Calculated properties

Compound, Space group, Case, Method, Remark, Result, experiment
Ag4Bi, #68, at 0.5 GPa, r2SCAN+rVV10, -, DOS within ~0.2 eV of E_F 0.300 states/eV per atom, -
LaFeO3, Pm-3m, -, PBEsol, -, cell volume per atom 11.0 Å3/atom, "LaFeO3 (Pnma): volume 12.14 Å³/atom (275 K, diffraction)"
delta-tungsten mononitride, #187, -, LDA, -, cell volume per atom 9.9 Å3/atom, volume 10.23 Å³/atom (diffraction)
AlBNSb, #160, -, PBEsol, -, enthalpy of formation -0.23 eV atom⁻¹, -
Li2AgSb, Cmcm, +0.8% biaxial strain in the (001) plane, LDA, without LO-TO splitting, highest Γ-point phonon frequency 403 1/cm, -
Pb2SnTiO6, #6, -, PBE, -, enthalpy of formation -1.80 eV atom⁻¹, -
NaBa4Bi3O, #140, "+3% uniaxial deformation along [001], cell otherwise fixed", LDA, -, calculated VBM–CBM gap 0.25 eV, -
cubic hafnium(IV) oxide, -, -, PBE, -, hole eff. mass (directional harmonic avg.) 0.713 m₀, -
K3Cl2Br, #164, -, PBE, -, hole eff. mass (directional harmonic avg.) 1.409 m₀, -
Sn3C2Ge, #156, -, r2SCAN, -, enthalpy of formation 0.67 eV atom⁻¹, -
Au2Cu2In3Sn, #25, -, PET-OMat-S (machine-learned potential), -, G_Hill 21.48 GPa; aggregate Young's modulus Y (VRH) 58.34 GPa; ν_VRH 0.358; polycrystalline longitudinal sound velocity 3.108 km/s; transverse acoustic velocity v_T in polycrystalline form 1.462 km/s; Debye characteristic temperature from elastic data 179.5 K, -
Mg3ZnS4, #221, "biaxial ε_∥ = -2.25%, (001) plane", RPBE, -, E_strained − E_unstrained 9.018 meV/atom; average in-plane stress (tensile positive) -3.667 GPa, -
Hf2S3Se, #156, under +2.25% shear between [0001] and [11-20], MACE-MPA-0+D3(BJ) (machine-learned potential), -, E_strained − E_unstrained 0.242 meV/atom; shearing stress (τ) 0.160 GPa, -
Pt3Li3ZnSn, #25, -, LDA, -, enthalpy of formation -0.49 eV atom⁻¹, -
Li2NbBiO6, #146, -, PBEsol, -, bulk elastic modulus 70 GPa, -
HfPtSSe3, -, "2D form, strained +1% along both in-plane axes", PBEsol, doubtful, IP 5.48 eV, -